First-principles data

Task: estimate the AM05 result for Hf<sub>3</sub>B<sub>2</sub>N in P-3m1 ([0001] axis strained uniaxially by +1.2%).
Answer: calculated E<sub>g</sub> 0.00 eV

Task: estimate the PBEsol result for the zinc tin chloride ZnSnCl<sub>6</sub> in R-3 (ε<sub>biax</sub> = +1.5% in the (0001) plane).
Answer: atomic volume 23.1 A^3/atom

Task: estimate the PBEsol result for Pd3S in Cmcm (-2% biaxial strain in the (010) plane).
Answer: atomic volume 14.9 A^3/atom

Q: What does LDA give for the copper cadmium aluminum selenide CuCdAlSe<sub>3</sub> in Cm (remark: doubtful: it includes the strain energy of another functional's geometry)?
A: The formation energy per atom is -0.56 eV atom⁻¹.

Q: What does Hartree-Fock give for Y<sub>2</sub>ScBN<sub>4</sub> in Pmmm?
A: The calculated E<sub>g</sub> is 6.64 eV.

Task: estimate the LDA result for MgSc2SnO6 in R3.
Answer: calculated E<sub>g</sub> 3.71 eV

Q: What does PET-OMat-S (machine-learned potential) give for In<sub>4</sub>Al<sub>2</sub>Sb<sub>3</sub>As<sub>3</sub> in P-4m2 (ε<sub>biax</sub> = -2.4% in the (001) plane)?
A: The energy difference ΔE with respect to the unstrained lattice is 7.641 meV per atom and the average in-plane stress (tensile positive) is -1.689 GPa.

Q: What does MS1 give for the chromium zinc oxide Cr<sub>3</sub>Zn<sub>3</sub>O<sub>8</sub> in R-3m (parallel spin alignment)?
A: The net magnetization is 0.57 Bohr magnetons per atom.

Task: estimate the SevenNet-0 (machine-learned potential) result for the magnesium mercury zinc oxide Mg<sub>3</sub>HgZn<sub>3</sub>O<sub>7</sub> in R3m.
Answer: G<sub>H</sub> 33.65 GPa, modulus of elasticity (Hill average) 91.89 GPa, elastic tensor component C<sub>11</sub> 165.9 GPa, elastic tensor component C<sub>12</sub> 85.54 GPa, elastic tensor component C<sub>13</sub> 78.10 GPa and elastic tensor component C<sub>33</sub> 212.6 GPa

Task: estimate the PET-OMat-S (machine-learned potential) result for intermetallic Pt<sub>2</sub>Al in Pnma (ε<sub>biax</sub> = +0.5% in the (100) plane).
Answer: atomic volume 15.0 A^3/atom

Q: What does HSE06 give for Rb2AgHoF6 in I4/m (on the lattice of Rb2NaHoF6)?
A: The largest on-site spin moment is 3.926 μ_B.

Task: estimate the MACE-MPA-0 (machine-learned potential) result for TiRu2Ni in P4/mmm.
Answer: elastic tensor component C<sub>44</sub> 126.6 GPa, polycrystalline Poisson's ratio ν (Hill average) 0.334, polycrystalline longitudinal elastic wave velocity v<sub>l</sub> 5.578 km s⁻¹, polycrystalline transverse sound velocity 2.788 km s⁻¹ and Debye temperature (elastic) 392.0 K

Q: What does r2SCAN give for the copper aluminum telluride CuAlTe<sub>2</sub> in Ama2 (remark: doubtful: the gap is so narrow that the bands may be inverted)?
A: The effective mass of electrons is 0.18 m0.

Q: What does WC give for cubic spinel ZnGa<sub>2</sub>O<sub>4</sub> (remark: doubtful: it includes the strain energy of another functional's geometry)?
A: The formation energy per atom is -1.85 eV atom⁻¹.

Task: estimate the r2SCAN+D3(BJ) result for HfSn4S8Se2 in C2/m (+3% biaxial strain in the (001) plane).
Answer: longest Se–neighbour distance in the first coordination sphere 2.693 Å and relative change in the (001) interplanar spacing -3.072 %

Q: What does AM05 give for NbNi7 in P-6m2 (remark: doubtful: it includes the strain energy of another functional's geometry)?
A: The formation energy per atom is -0.13 eV atom⁻¹.

Task: estimate the TPSS result for CuCN in P6mm (ε<sub>biax</sub> = -1.2% in the (11-20) plane).
Answer: calculated E<sub>g</sub> 1.14 eV

Q: What does WC give for Pb4As2O in I4mm (remark: doubtful: it includes the strain energy of another functional's geometry)?
A: The formation energy per atom is -0.18 eV atom⁻¹.

Q: What does HSEsol give for intermetallic Ta<sub>2</sub>IrAl<sub>3</sub> in P6<sub>3</sub>/mmc?
A: The calculated E<sub>g</sub> is 0.00 eV.

Q: What does WC give for Ge<sub>6</sub>Si<sub>5</sub>C<sub>5</sub> in Cm (at 4 GPa)?
A: The DOS near E<sub>F</sub> (about ±0.4 eV) is 0.220 states/eV per atom.

Task: estimate the HSE06 result for MgGeTeO6 in P312 (on the lattice of CdGeTeO6).
Answer: calculated lowest direct bandgap 4.459 eV

Q: What does PBEsol give for the strontium uranium cobalt oxide Sr<sub>2</sub>UCoO<sub>6</sub> in Fm-3m?
A: The formation energy per atom is -2.62 eV atom⁻¹.

Task: estimate the HSE06+BSE result for anticotunnite Li<sub>2</sub>O (at 16 GPa).
Answer: binding energy of the first direct exciton 1.177 eV, E<sub>X</sub> (lowest bright state) 7.935 eV and n<sub>BSE</sub>(589 nm) 1.773
In the lab, Li2O (Fm-3m) at ambient pressure shows a refractive index of 1.644 (at 589 nm, handbook value).

Task: estimate the SevenNet-0 (machine-learned potential) result for AgCa2GaTe4 in I-42m.
Answer: elastic tensor component C<sub>44</sub> 6.10 GPa, polycrystalline Poisson's ratio ν (Hill average) 0.405, polycrystalline longitudinal elastic wave velocity v<sub>l</sub> 3.001 km s⁻¹, polycrystalline transverse sound velocity 1.197 km s⁻¹ and Debye temperature (elastic) 120.0 K

Task: estimate the HSE06 result for Pb<sub>7</sub>SSe<sub>4</sub>Te<sub>2</sub> in R-3m.
Answer: calculated lowest direct bandgap 0.919 eV

Task: estimate the r2SCAN+D3(BJ) result for C6Cl3F3 in C2/c.
Answer: theoretical density 2.151 g/cm^3, mean nearest-neighbour distance 1.444 Å, unit-cell parameter b 13.02 Å, angle between the a and c axes of the conventional cell 120.4 ° and avg. 1NN shell distance (Cl site) 1.702 Å

Task: estimate the CAM-B3LYP result for the cadmium mercury zinc telluride CdHg<sub>2</sub>ZnTe<sub>4</sub> in I-4.
Answer: calculated E<sub>g</sub> 2.94 eV

Q: What does PBEsol give for the calcium hafnium nitride CaHfN<sub>2</sub> in Pmmn?
A: The compression modulus is 128 GPa.

Q: What does r2SCAN+rVV10+SOC give for ZrTeClI in R3m?
A: The calculated lowest direct bandgap is 0.852 eV.

Task: estimate the PBEsol result for the barium scandium hafnium oxide Ba<sub>3</sub>Sc<sub>2</sub>HfO<sub>9</sub> in P-3m1 (ε<sub>biax</sub> = +0.5% in the (0001) plane).
Answer: DOS near E<sub>F</sub> (about ±0.4 eV) 0.799 states/eV per atom, energy difference ΔE with respect to the unstrained lattice 0.430 meV per atom and average in-plane stress (tensile positive) 1.141 GPa

Q: What does r2SCAN give for V5ReFe4 in P4/mmm (remark: doubtful)?
A: The net magnetization is 0.34 Bohr magnetons per atom.

Q: What does r2SCAN give for KB<sub>3</sub>S<sub>5</sub> in P1?
A: The effective mass of electrons is 1.06 m0.